DFT results

crystal  space group  system  theory  remark  result  experiment
monoclinic BaIn2TeSe3  C2  under biaxial strain of -3% in the (100) plane  DFT-HSE06  -  calculated VBM–CBM gap 2.36 eV  -
orthorhombic ordered SrSe0.25Te0.75  Cmmm  -  WC  -  volume 34.6 Å3/atom  -
Y4RuZn3  P4/mmm  -  DFT-PBEsol  -  heat of formation -0.35 eV atom⁻¹  -
Ba2IrZnO6  Fm-3m  -  PBEsol+SOC  not the ground state  density of states within about 0.2 eV of the Fermi energy 0.512 states/eV per atom; maximum site-projected spin moment 0.797 μB; largest magnitude of the atomic orbital moment μ_L 0.080 μB  -
Ta2Se  P4/nmm  -  r²SCAN+rVV10  -  density of states within about 0.2 eV of the Fermi energy 0.609 states/eV per atom  -
trigonal vanadium oxide (V2O)  P-3m1  -  HISS  -  density of states within about 0.2 eV of the Fermi energy 0.366 states/eV per atom; ⟨v_F⟩ 3.936 10⁵ m/s  -
rhombohedral ordered Ge0.5Si0.5C  R3m  [1-100], [0001] shear strain component = +2.4%  WC  doubtful: the gap is so narrow that the bands may be crossed or inverted  calculated lowest direct band-gap energy E_dir 1.819 eV  -
AlSb  F-43m  +1.6% biaxial strain in the (110) plane  DFT-r2SCAN  -  E(ε) − E(0) 5.463 meV atom⁻¹; average in-plane stress (σ_xx + σ_yy)/2 (tensile > 0) 1.818 GPa  -
tetragonal niobium molybdenum nitride (NbMoN)  P4/nmm  -  DFT-PBEsol  -  heat of formation -0.91 eV atom⁻¹  -
orthorhombic intermetallic Zr3Sn  Pmmn  -  PET-MAD-S 1.6 (machine-learned potential)  -  heat of formation -0.38 eV atom⁻¹  -
ScV3O6  R3  -  DFT-r2SCAN  -  lattice constant a 5.083 angstrom; unit-cell parameter c 13.97 angstrom; mass density 4.682 g/cm³; average nearest-neighbor distance 1.984 angstrom  -
monoclinic magnesium tin oxide (MgSnO3)  P21/m  under biaxial strain of +3% in the (001) plane  SOGGA11-X  -  calculated lowest direct band-gap energy E_dir 5.391 eV  -
tetragonal ordered Mg0.25Cd0.25Zn0.5S  P-42m  -  DFT-HSE06  -  calculated VBM–CBM gap 3.20 eV  -
monoclinic Se  C2/m  P = 1 GPa  HSE06+D3(BJ)  doubtful: it relaxed to a cell whose proportions differ from the given one's by over 8%  volume 23.8 Å3/atom  Se (P21/c) at ambient pressure: volume = 30.13 Å³/atom (diffraction)
orthorhombic ordered Mg0.5Zn0.5S0.25Te0.75  Pmm2  -  DFT-r2SCAN  -  volume 28.4 Å3/atom  -
cubic ordered Zr0.5Ti0.5Zn2  F-43m  under biaxial strain of +0.75% in the (001) plane  DFT-r2SCAN  -  magnetic moment per atom 0.43 μB per atom  -